Calculated properties

Task: estimate the DFT (PBEsol) result for ordered PbS0.5Te0.5 [R-3m] (remark: doubtful: it includes the strain energy of another functional's geometry).
Answer: heat of formation -0.43 eV atom⁻¹

Experiment gives TbN (Fm-3m) a formation enthalpy of -350 kJ/mol (powder, 298 K, oxide melt solution calorimetry).
Q: What does DFT (PBE) give for NaCl-type terbium mononitride?
A: The heat of formation is -1.66 eV atom⁻¹.

Q: What does DFT (PBEsol) give for ordered SnS0.5Se0.5 [R-3m]?
A: The heat of formation is -0.45 eV atom⁻¹.

Experimentally, NaTaO3 (orthorhombic perovskite, Pnma) has a formation enthalpy of -1378 kJ/mol (powder, 298 K, oxide melt solution calorimetry with thermochemical cycle).
Q: What does DFT-LDA give for sodium tantalum oxide (NaTaO3) [R-3] (remark: doubtful: it includes the strain energy of another functional's geometry)?
A: The heat of formation is -2.93 eV atom⁻¹.

Experimentally, FeS (phase not stated) has a formation enthalpy of -95.06 kJ/mol (298 K).
Task: estimate the DFT (PBE) result for ferrous sulfide (FeS) [P4/nmm] (remark: doubtful: it includes the strain energy of another functional's geometry).
Answer: heat of formation -0.47 eV atom⁻¹

Q: What does PET-OMat-S+D3(BJ) (machine-learned potential) give for a two-dimensional structure of SnPtS4 [P2/m] (1 layer)?
A: The heat of formation is -0.43 eV atom⁻¹.

Task: estimate the DFT-LDA result for Cd8Se4TeS3 [R3m] (remark: doubtful: it includes the strain energy of another functional's geometry).
Answer: heat of formation -0.52 eV atom⁻¹

Q: What does DFT-LDA give for a two-dimensional structure of SnGeSb4Se8 [C2/m] (1 layer) (remark: doubtful: it includes the strain energy of another functional's geometry)?
A: The heat of formation is -0.21 eV atom⁻¹.